Simulation summary

Task: estimate the Boltzmann equation in the hybrid HSE06 result for 8H-SiC (P63mc).
Answer: relative weight of the Wigner coherence term in κ_lat at 300 K (BTE with the HSE06 hybrid functional) 0.26 %, ratio of κ_L along the most conductive direction to that along the least conductive at 300 K (Boltzmann transport, HSE06) 1.51, lattice thermal conductivity along the least conductive direction at 300 K (BTE, HSE06) 286.96 W/mK, HSE06 mean relative line width of the phonon modes at 300 K from the Peierls-Boltzmann equation 0.12 % and average lattice thermal conductivity at 300 K (HSE06) 384.31 W/mK
When SiC (6H, P63mc) is measured, the thermal conductivity is 4.9 W/(cm K) (293 K, doping 1e17 cm-3).

Task: estimate the an independent-particle absorption spectrum (r2SCAN, shifted to HSE06's gap) result for Bi₃AsSe₃ (P2₁/m, no. 11).
Answer: calculated offset of the absorption edge above E_g 0.03 eV, birefringence Δn at 589 nm 0.976 and 589 nm refractive index 5.22

Q: What does r2SCAN+U give for almandine (Fe₃Al₂Si₃O₁₂)?
A: The cell volume per atom is 10 Å³ per atom.
In the lab, it shows a volume of 9.54 Å³/atom (100 K, diffraction).

Task: estimate the r2SCAN result for Mg₃MnTe₄(100) surface (P4̄m2, no. 115).
Answer: surface energy γ 0.4 J/m²

Task: estimate the r2SCAN+U result for W₁₀O₂₉ (P2/m, no. 10).
Answer: crystal density 7.08 g/cm³, E_hull (compound itself excluded from the hull) 8 meV per atom and density of states at the Fermi level 0.09 per eV per atom
Experiment gives W10O29 (P2/m) a density of 7.15 g/cm³ (β-tungsten oxide (WO2.9), monoclinic).

Task: estimate the HSE06 result for Sr₄In₂O₇ (P2₁/c, no. 14).
Answer: calculated smallest direct band-gap energy E_g,dir 3.28 eV

Q: What does r2SCAN+rVV10 give for Sc₅As₄Te (Immm, no. 71)?
A: The plasma frequency along the a axis is 3.22 eV, the ħω_p,b is 3.51 eV, the ħω_p,c is 2.48 eV and the maximum plasma frequency over all directions is 3.51 eV.

Task: estimate the r2SCAN result for the (105) surface of SrPd2As2 (I4/mmm).
Answer: surface energy γ 0.7 J/m²